Crystal & Space group & System & measured & Functional & Remark & Electron-phonon coupling constant λ & Electrons' mean free path at 300 K [nm] \\
\hline
Sc2Ni2Zn & Immm, no. 71 & - & - & DFT (r2SCAN) & - & 0.328 & 6.234 \\
La2PtAu & Amm2, no. 38 & - & - & DFT (r2SCAN) & - & 0.550 & 4.720 \\
ZrNbSi & Ima2, no. 46 & constrained to the ZrWSi lattice & - & DFT (PBEsol) & - & 0.355 & 5.892 \\
YCuZn & Cmcm, no. 63 & constrained to the YPdZn lattice & - & DFT (r2SCAN) & - & 0.613 & 4.493 \\
MgRuCuSi & F-43m & - & - & DFT (r2SCAN) & - & 0.483 & 6.358 \\
TaNbTiN3 & Amm2, no. 38 & - & TaNbTiN3 (alloy, Fm-3m): electron–phonon coupling constant 0.61 (by McMillan's formula, McMillan formula from Tc and calorimetric Debye temperature) & DFT (r2SCAN) & - & 0.383 & 4.210 \\
NbW & Cmm2 & - & - & DFT (r2SCAN) & - & 0.396 & 10.31 \\
Y2Pd2Ge & Immm, no. 71 & constrained to the La2Pd2Ge lattice & - & DFT (PBEsol) & - & 0.786 & 2.671 \\
W7Ru & C2/m, no. 12 & - & - & DFT (r2SCAN) & - & 0.646 & 4.368 \\
CuSn2 & Fm-3m, no. 225 & - & - & DFT (PBEsol) & - & 0.463 & 11.93 \\
Hf2RuRh & Fm-3m, no. 225 & - & - & DFT (r2SCAN) & - & 0.572 & 4.797 \\
Ti2TaGe6 & C222, no. 21 & - & - & DFT (r2SCAN) & - & 0.301 & 10.32 \\
PdNiSi2 & Pmn21, no. 31 & constrained to the CoNiSi2 lattice & - & DFT (r2SCAN) & - & 0.317 & 11.40 \\
W3Ti & Ama2, no. 40 & - & - & DFT (PBEsol) & - & 0.782 & 1.988 \\
Zr2MoPt & Fm-3m, no. 225 & - & - & DFT (r2SCAN) & - & 0.157 & 16.42 \\
Sc2MoC2 & C2/c & - & - & DFT (r2SCAN) & - & 0.393 & 4.800 \\
CoNi2CuAl4 & Pmmm, no. 47 & - & - & DFT (r2SCAN) & - & 0.307 & 11.44 \\
NbMoGe4 & C2/m, no. 12 & - & - & DFT (r2SCAN) & - & 0.271 & 9.300 \\
Nb6IrSn & Pm-3, no. 200 & - & - & DFT (PBEsol) & doubtful & 1.279 & 1.201 \\
CoAl3 & Cmcm, no. 63 & - & - & DFT (r2SCAN) & - & 0.314 & 8.908 \\
YNi2B2 & C2/c, no. 15 & - & - & DFT (PBEsol) & - & 0.478 & 4.103 \\
HfTaZrSi6 & P2, no. 3 & constrained to the HfTaVSi6 lattice & - & DFT (r2SCAN) & - & 0.254 & 17.20 \\
NbIn & P21/m, no. 11 & - & - & DFT (r2SCAN) & - & 0.241 & 10.30 \\
Hf3ZrC4 & Pm-3m, no. 221 & - & - & DFT (PBEsol) & - & 0.175 & 22.85 \\